Within PET-OMAD-S (machine-learned potential), In2Te3 (indium(III) telluride) (space group Imm2, no. 44) (ε_[001] = +3%, uniaxial) is found to have a volume of 35.2 Å³/atom. Experiment gives unstrained In2Te3 (F-43m) a volume of 35.18 Å³/atom (diffraction).
Pb2RuNbO6 (space group P4/mmm) (-2% biaxial strain in the (001) plane) was studied in DFT-PBE, where its volume equals 12.8 Å³/atom.
Within CHGNet 0.3.0 (machine-learned potential), GeSi2O6 (space group C222, no. 21) ((001) biaxial strain, ε = -1.2%) is found to have a volume of 14.8 Å³/atom.
Within r2SCAN+D3(BJ), MgCdTe2 (space group I-42d) is found to have a volume of 33.9 Å³/atom.
Within DFT-PBE, Ti2Pt2GeSi (space group R3m) (+1.6% biaxial strain in the (0001) plane) is found to have a volume of 17.9 Å³/atom.
Within SevenNet-l3i5 (machine-learned potential), BaCdN2C2S2Cl2 (space group Pm, no. 6) is found to have a volume of 25.6 Å³/atom.
elpasolite CLYC (space group Fm-3m, no. 225) (ε_[001] = -1.6%, uniaxial) was studied in DFT-PBE, where its volume equals 29.8 Å³/atom. In experiments on unstrained Cs2LiYCl6 (Fm-3m), the volume is 28.82 Å³/atom (diffraction).
Within DFT-PBEsol, ordered W0.5Mo0.5 (space group Cmmm, no. 65) is found to have a volume of 15.5 Å³/atom.